DFT results

Mn3Au4 in I4/mmm, No. 139 / r2SCAN (remark: not the ground state) / bulk modulus K: 117 GPa
Sr2Ag4Zn3In in C222, No. 21, point defect Cu_Zn (8-fold site), 1 out of 9 / r2SCAN / density of states within about 0.4 eV of the Fermi energy: 0.446 states/eV per atom
NaFeP in P4/nmm, No. 129 / PBEsol+DMFT / largest long-lived d-shell local moment in the paramagnetic state: 0.225 Bohr magnetons / maximum equal-time d-shell moment: 1.721 Bohr magnetons / ratio of the quasiparticle effective mass to the band mass: 1.389
ordered In0.75Ga0.25P0.75As0.25 in P3m1, No. 156, neutral point defect V_As, periodic cell with 32 atoms / r2SCAN / mean radial displacement of the defect's first coordination shell (positive outward): -0.110 Å / maximum displacement of a host atom from its unrelaxed position: 0.554 Å
PtAgCuAl9 in P4mm, neutral C interstitial, 48-atom cell / PBEsol / density of states within about 0.4 eV of the Fermi energy: 0.312 states/eV per atom
Y5SiSe4 in I4/m, (100) surface, 9.0 Å film / r2SCAN / density of states within about 0.2 eV of the Fermi energy: 0.431 states/eV per atom
orthorhombic PtSi in Pnma, Fe substituting for Pt, 1 in 16 / r2SCAN+rVV10 / density of states within about 0.4 eV of the Fermi energy: 0.239 states/eV per atom
TiRu3Al2 in P-3m1, No. 164 / PBEsol / bulk modulus K: 226 GPa
Zn2In2S5 in R3m, No. 160, freestanding sheet, 1-layer slab / rVV10 / cleavage energy E_cl: 0.8 J/m²
Ge3Se2Te in P21/m, (010) surface, 6.1 Å film / r2SCAN (remark: doubtful: it includes the strain energy of another functional's geometry) / γ_surf: 0.3 J/m²
Ta4AuC3 in P6_3/mmc, No. 194 / HSE06 / formation energy from the elements: -0.7 eV per atom
MnCoPdAu6 in Cm, No. 8 / HISS / net magnetization: 0.7 μB per atom
LaCoGeN in P4/nmm / MACE-MPA-0 (machine-learned potential) / volume per atom: 16 Å3/atom
AuCu4 in I4/mmm, No. 139 / r2SCAN / lattice constant a: 2.748 Å / c: 16.91 Å / ρ: 11.73 g/cm3 / mean distance to the closest neighbouring atom: 2.530 Å / minimum distance between any two atoms: 2.473 Å
MgYCu4 in F-43m, No. 216, point defect Ni_Cu, 1 out of 16 / MACE-MPA-0 (machine-learned potential) / energy of substitution: -0.2 eV
Ag3Cu in P4/nmm, No. 129, (100) facet, film 8.5 angstroms in thickness / HSE06 / density of states within about 0.2 eV of the Fermi energy: 0.270 states/eV per atom
YPo in Fm-3m, No. 225 / r2SCAN+rVV10+SOC / volume per atom: 31 Å3/atom; vs experimental value: volume 30.53 Å³/atom (diffraction)
VNi3 in Pmmn, No. 59 / PET-OMat-S (machine-learned potential) / G_VRH: 89.01 GPa / aggregate Young's modulus Y (VRH): 233.1 GPa / Poisson's ratio ν_H in the Hill approximation: 0.309 / longitudinal sound velocity v_l (polycrystalline): 6.180 km/s / transverse elastic wave velocity in the polycrystal: 3.246 km/s / Debye temperature from elastic constants: 483.7 K
Sr2TeBr2 in P-3m1, No. 164 / HSE06+D3(BJ) / calculated largest energy gap near the Fermi level: 3.747 eV / calculated HOMO-LUMO energy gap ΔE_HL: 3.747 eV
o-hafnium dioxide in Pca2_1, No. 29, point defect W_Hf, 1 out of 8 / GW (G0W0@r2SCAN) / calculated HOMO-LUMO energy gap ΔE_HL: 2.814 eV
B2 cobalt monoaluminide, point defect Cu_Co, 1 out of 16 / HSE06 / density of states within about 0.4 eV of the Fermi energy: 0.230 states/eV per atom
Ir4Zn3Si in I4/mmm, No. 139, point defect In_Zn (14-fold site), 1 out of 12 / HSE12 / density of states within about 0.4 eV of the Fermi energy: 0.177 states/eV per atom
Ru2RhAl3 in P4/mmm, No. 123, (110) facet, film 8.4 angstroms in thickness / HISS+SOC / work function Φ: 4.8 eV
plutonium monosilicide in Pnma, No. 62, point defect Ge_Si, with 25% germanium / PBEsol (remark: doubtful) / density of states within about 0.4 eV of the Fermi energy: 2.765 states/eV per atom
sodium hydrogen fluoride in Pnnm, No. 58 / r2SCAN / formation energy from the elements: -2.4 eV per atom; vs experimental value: NaHF2 (R-3m): formation enthalpy -920.5 kJ/mol (298.15 K, evaluated thermochemical table)
Pb3CdSSe3 in Imm2, No. 44, freestanding sheet, 2-layer slab / r2SCAN+rVV10 / direction-averaged hole mass m_h (harmonic mean): 0.218 m₀
NpSi in Cmcm, No. 63, (001) facet, film 10.2 angstroms in thickness / HSE06 / calculated band-gap energy: 0.0 eV
CoBiAsO5 in P-1, No. 2 / HSE06 / calculated largest energy gap near the Fermi level: 3.753 eV / calculated HOMO-LUMO energy gap ΔE_HL: 3.753 eV / maximum local spin moment: 2.687 Bohr magnetons
Pb3Sn2S3Se2 in I4mm, No. 107, (110) facet, film 5.9 angstroms in thickness / WC / E_vac − E_VBM: 4.5 eV
NbMoO4 in I-4m2, No. 119, neutral point defect Nb_Mo, periodic cell with 30 atoms / r2SCAN / density of states within about 0.4 eV of the Fermi energy: 0.194 states/eV per atom
MgBeSe2 in P3m1, No. 156 / PBEsol / calculated band-gap energy: 2.6 eV
CaMgLa4Se5S in Pm, No. 6 / r2SCAN / calculated band-gap energy: 0.0 eV